compound	symmetry	system	functional	remark	result	measured
KHg	P-1	(100) surface	r²SCAN	-	work function 2.14 eV	-
Ga3Al	Pm-3m	-	G0W0 from r²SCAN	-	τ_e at 2 eV (G₀W₀) 16.7 fs; electron inelastic mean free path λ at 2 eV in the G0W0 approximation 30.4 nm; electron inelastic mean free path λ at 5 eV in the G0W0 approximation 5.0 nm; inelastic lifetime τ of 2 eV holes in the G0W0 approximation 14.7 fs; hot-hole inelastic mean free path λ_h at 2 eV from one-shot GW 21.9 nm	-
beryllium diphosphide (BeP2)	I4_1/amd	-	HSE	-	formation energy from the elements -0.35 eV atom⁻¹	-
CH	P63/mmc	-	r²SCAN+rVV10	-	atomic volume 6.8 Å³/atom	-
TaWRe2	Fm-3m	-	r²SCAN	-	density ρ 19.45 g cm⁻³; atomisation energy per atom 7.97 eV atom⁻¹; density of states at the Fermi level 0.521 per eV per atom	-
Ti2GaC	R-3m	-	GGA-PBEsol	-	formation energy from the elements -0.79 eV atom⁻¹	-
CuGeAsS	R3m	-	HSE06, of the electrons alone, at long wavelengths	-	optical anisotropy Δn 0.117; optical index n 3.331	-
CuTa3O8	P2_1/c	-	HSEsol	-	net spin moment 0.00 Bohr magnetons per atom	-
chalcopyrite lithium aluminum ditelluride	-	-	G0W0 from r²SCAN (with r²SCAN's spin-orbit coupling added)	-	calculated direct bandgap E_g,dir (G0W0 with SOC) 3.53 eV; lowest direct bandgap relative to the fundamental bandgap (one-shot GW with spin-orbit interaction) 0.00 eV	-
Sc3SnB	Pm-3m	-	GGA-PBEsol	-	atomic volume 19.5 Å³/atom	volume = 19.10 Å³/atom (diffraction)
MgNiSc3N4	Cmcm	-	r²SCAN	-	formation energy from the elements -1.55 eV atom⁻¹	-
MgTi2N3	P-3m1	-	Meep, on r²SCAN	-	wire-grid PER at 248 nm 37.7 dB; 248 nm transmittance as a wire-grid polarizer 44 %	-
WMoS4	P-6m2	-	TASK	-	calculated TASK lowest direct band gap minus fundamental band gap 0.60 eV	-
2H-tungsten(IV) telluride	-	-	HSE06 with spin-orbit coupling	-	calculated E_gap 0.99 eV	WTe2 (1T'): band gap = 0.06 eV (monolayer, film, epitaxial, approximate, spin-orbit gap, STS and ARPES)
Sn3WO6	C2/m	(11-1) surface	r²SCAN	-	surface energy 0.23 J/m2	-
Cu2BeGeTe4	I-4	-	HSE06+D3	-	calculated E_gap 0.86 eV	-
Bi8SiF6(112) surface	I4mm	-	r²SCAN	perhaps lowered by a distortion	surface energy 0.05 J/m2	-
trirutile V2WO6	-	-	r²SCAN	-	calculated Kane energy E_P of the lowest direct interband transition 0.00 eV	-
LiBe2GaSe4	Pmn21	-	r²SCAN	-	r2SCAN-calculated ε_inf 5.62	-
PbSc3Te6	R-3	spin-orbit: if heavy	the bands' velocities (r²SCAN, with PBEsol's spin-orbit correction)	-	plasma frequency (r2SCAN, with any SOC correction) 1.97 eV	-
AcTe2S	Cmcm	-	r²SCAN+rVV10	-	signed spin polarisation of the current (majority +, minority −) 0.00 %; v_F (rms) 16.89 10⁵ m/s; lowest plasma frequency ω_p along any direction 0.19 eV; product of bulk resistivity and electron mean free path 20.4 10⁻¹⁶ Ω m²; minimum ρλ over the transport axes 13.5 10⁻¹⁶ Ω m²; plasma frequency along the a axis 7.83 eV	-
CdMn5Al4As4Se6	R3m	-	r²SCAN	-	formation energy from the elements -0.77 eV atom⁻¹	-
scandium(III) bromide (ScBr3)	R-3	-	Boltzmann equation in r²SCAN+rVV10	-	coherence fraction κ_C/(κ_P + κ_C) at room temperature from r2SCAN BTE calculations 6.06 %; κ_L,max/κ_L,min at room temperature (r2SCAN, BTE) 3.41; 300 K lattice thermal conductivity (LTC) in the lowest-κ direction from r2SCAN Boltzmann transport calculations 0.69 W/m-K; mean relative phonon linewidth at room temperature (BTE, r2SCAN) 2.28 %; average lattice thermal conductivity at room temperature (r2SCAN+rVV10) 1.8 W/m-K	-
BeTeO4	I-4	-	HSE	-	calculated E_g^dir 5.19 eV; density ρ 3.61 g cm⁻³	-